DFT results

When Zr8Y2O19 in P-4m2, No. 115 is calculated with r2SCAN, the r²SCAN energy gap without spin-orbit interaction is 2.71 eV. In the lab, Zr0.8Y0.2O1.9 (alloy, Fm-3m) shows an optical gap of 6.0 eV (direct allowed transition fit; aerosol-assisted CVD film, Tauc plot).
When SnHgBaS4 in Pnn2, No. 34 is calculated with r2SCAN, the r²SCAN energy gap without spin-orbit interaction is 2.39 eV. In experiments on SnHgBaS4 (Ama2), the band gap is 2.77 eV (powder).
When Au2ZnO4 in I41/a, No. 88 is calculated with r2SCAN, the r²SCAN energy gap without spin-orbit interaction is 1.70 eV.
When Cr2Tl3NaO8 in P-3m1, No. 164 is calculated with r2SCAN, the r²SCAN energy gap without spin-orbit interaction is 2.56 eV.
When PbAl2O5 in Cmcm is calculated with r2SCAN, the r²SCAN energy gap without spin-orbit interaction is 2.02 eV.
We ran r2SCAN on K3TlLa2O6 in C2/m and found that its r²SCAN energy gap without spin-orbit interaction is 2.34 eV.
We ran r2SCAN on Rb4Th2P6Se18 in P-1, No. 2 and found that its r²SCAN energy gap without spin-orbit interaction is 1.80 eV.
We ran r2SCAN on SnGaON in Pca21, No. 29 and found that its r²SCAN energy gap without spin-orbit interaction is 2.24 eV.
When SnBa2F8 in C2/m, No. 12 is calculated with r2SCAN, the r²SCAN energy gap without spin-orbit interaction is 5.40 eV.
We ran r2SCAN on LiC2O2 in C2/m, No. 12 and found that its r²SCAN energy gap without spin-orbit interaction is 2.57 eV.
We ran r2SCAN on SrBa8Sb6 in R-3, No. 148 and found that its r²SCAN energy gap without spin-orbit interaction is 0.46 eV.
We ran r2SCAN on BaSb2S4 in Cmcm, No. 63 and found that its r²SCAN energy gap without spin-orbit interaction is 0.41 eV.
When NbLi2S3 in P-1, No. 2 is calculated with r2SCAN, the r²SCAN energy gap without spin-orbit interaction is 0.47 eV.
When Hf2MgNa2S6 in C2/m, No. 12 is calculated with r2SCAN, the r²SCAN energy gap without spin-orbit interaction is 2.12 eV.
We ran r2SCAN on GaCa4Sb in Pnma, No. 62 and found that its r²SCAN energy gap without spin-orbit interaction is 0.14 eV.
We ran r2SCAN on URb2Si4O12 in P-1, No. 2 and found that its r²SCAN energy gap without spin-orbit interaction is 2.87 eV.
We ran r2SCAN on InBi2S4F in C2/m, No. 12 and found that its r²SCAN energy gap without spin-orbit interaction is 2.01 eV.
We ran r2SCAN on PaHTeS in R3m, No. 160 and found that its r²SCAN energy gap without spin-orbit interaction is 1.08 eV.
We ran r2SCAN on ThTlBr5 in Immm, No. 71 and found that its r²SCAN energy gap without spin-orbit interaction is 3.58 eV.
We ran r2SCAN on Na3Cs2Br5 in C2/m, No. 12 and found that its r²SCAN energy gap without spin-orbit interaction is 4.73 eV.
We ran r2SCAN on C12H14Cl2 in P21/c and found that its r²SCAN energy gap without spin-orbit interaction is 2.25 eV.
We ran r2SCAN on MoBr6 in R-3 and found that its r²SCAN energy gap without spin-orbit interaction is 0.40 eV.
We ran r2SCAN on C7H7IN2O3 in P-1, No. 2 and found that its r²SCAN energy gap without spin-orbit interaction is 1.72 eV.
We ran r2SCAN on Cu2Nb8O21 in C2/m and found that its r²SCAN energy gap without spin-orbit interaction is 1.04 eV. Measurements on Cu2Nb8O21 (C2/m) find a band gap of 1.65 eV (powder, UV-vis diffuse reflectance).